DFT results

compound & symmetry & system & method & remark & result & observed \\
\hline
Mg₃MoRhH₁₅ & R3, No. 146 & NM calculation & r2SCAN & - & volume 8 Å^3/atom & - \\
Ti₂Ta₃Al₂C₃ & R3̄m, No. 166 & - & r2SCAN & - & theoretical E_gap 0.0 eV & - \\
Na₃SbS₃ & R3c, No. 161 & - & PBE & - & volume 25 Å^3/atom & - \\
CaLaAu2Pb2 & P-4m2 & - & r2SCAN & - & D_calc 9.60 g/cm^3; decomposition energy (negative if stable) 20 meV atom⁻¹; cohesive energy 3.83 eV/atom; DOS(EF) 0.50 per eV per atom & - \\
Ti₂B₂Sb & P6̄m2, No. 187 & - & PBE & - & D_calc 6.16 g/cm^3; decomposition energy (negative if stable) 112 meV atom⁻¹; cohesive energy 5.87 eV/atom; DOS(EF) 0.72 per eV per atom & - \\
ordered Ta₀.₅Nb₂.₅Si₂ & P4/m, No. 83 & - & r2SCAN & - & D_calc 7.96 g/cm^3; decomposition energy (negative if stable) 19 meV atom⁻¹; cohesive energy 6.58 eV/atom; DOS(EF) 0.62 per eV per atom & - \\
SiOI₂ & Cmc2₁, No. 36 & - & G0W0@r2SCAN (with r2SCAN's spin-orbit coupling added) & - & theoretical spin-orbit-corrected G0W0 minimum direct gap 6.15 eV; theoretical minimum direct gap minus fundamental gap from G0W0 with spin-orbit coupling 0.30 eV & - \\
UOS & P4/nmm, No. 129 & - & PBE & - & max. atomic moment 1.65 μ_B; μ0M 0.47 T; absolute spin polarisation at the Fermi level 98 %; lowest energy among non-FM spin configurations, referenced to FM 24 meV per magnetic atom & ordered moment = 2 μB (PbFCl type, for U) \\
K₂RuTaO₆ & P4/mmm, No. 123 & - & HSE06 & - & D_calc 6.25 g/cm^3 & - \\
CsCdBr3 & Imma & - & r2SCAN+rVV10 & - & volume 33 Å^3/atom & CsCdBr3 (P63mc): volume = 34.87 Å³/atom (293 K, diffraction) \\
CeNi₂Al₃ & P6/mmm, No. 191 & - & r2SCAN & - & magnetic moment 0.0 μB per atom & - \\
ScBeSi & P6₃/mmc, No. 194 & - & PBE & - & magnetic moment 0.0 μB per atom & - \\
As3SeCl & P31m & - & r2SCAN+rVV10 & - & D_calc 4.12 g/cm^3; decomposition energy (negative if stable) 28 meV atom⁻¹; cohesive energy 2.90 eV/atom & - \\
KMnWBr6 & Cm & - & r2SCAN+U+rVV10 & - & max. atomic moment 4.51 μ_B; μ0M 0.00 T & - \\
Yb₄Ge₂O & I4/mmm, No. 139 & - & r2SCAN & the magnetic order is undecided & max. atomic moment 0.37 μ_B; μ0M 0.02 T; absolute spin polarisation at the Fermi level 0.0 %; lowest energy among non-FM spin configurations, referenced to FM -6 meV per magnetic atom & - \\
Cs₂AgTcBr₆ & Fm3̄m, No. 225 & - & r2SCAN & - & enthalpy of formation -1.1 eV/atom & - \\
CrN & P6̄m2, No. 187 & - & PBE & - & magnetic moment 0.0 μB per atom & - \\
Na₂CdSi & P6₃/mmc, No. 194 & - & r2SCAN & - & magnetic moment 0.0 μB per atom & - \\
Hf₄Ta₂O₁₃ & C2, No. 5 & - & HSE06 & - & magnetic moment 0.0 μB per atom & - \\
K2P3 & Fmmm & - & HSEsol & - & theoretical E_gap 1.2 eV & - \\
K₂Mn₄GeSe₃ & Amm2, No. 38 & - & r2SCAN+rVV10 & - & volume 24 Å^3/atom & - \\
Cu₂AlBS₄ & I4̄, No. 82 & - & HSE06 & - & theoretical E_gap 3.0 eV & - \\
α-quartz BeF₂ & P3₁21, No. 152 & - & PBE & - & D_calc 2.18 g/cm^3; decomposition energy (negative if stable) -1922 meV atom⁻¹; cohesive energy 5.27 eV/atom & BeF2 (amorphous): density = 1.986 g/cm³ (298 K); BeF2 (phase not stated): cohesive energy = 359.4 kcal/mol, or 5.195 eV per atom \\
LiCaC2N & Cm & - & r2SCAN & - & D_calc 2.26 g/cm^3; decomposition energy (negative if stable) -25 meV atom⁻¹; cohesive energy 5.29 eV/atom & - \\
Ni₂AuSn₂Sb₂ & R3̄m, No. 166 & - & r2SCAN & - & incompressibility 98 GPa & - \\
B2 LuCd & - & - & r2SCAN & - & incompressibility 69 GPa & - \\
Ba₂LaReO₆ & I4/m, No. 87 & - & HSE06 & - & enthalpy of formation -2.6 eV/atom & - \\
GdNi & Pm3̄m, No. 221 & - & r2SCAN & - & theoretical E_gap 0.0 eV & - \\
Y₄NiMn₃O₁₂ & P1̄, No. 2 & - & r2SCAN+U & - & magnetic moment 0.7 μB per atom & - \\
VRh₃Ge₂ & P2₁/m, No. 11 & - & r2SCAN & - & incompressibility 185 GPa & - \\
SiC₂F₅ & P1, No. 1 & - & r2SCAN+rVV10 & - & volume 13 Å^3/atom & - \\
VSiB & Cmcm, No. 63 & - & r2SCAN & - & enthalpy of formation -0.6 eV/atom & - \\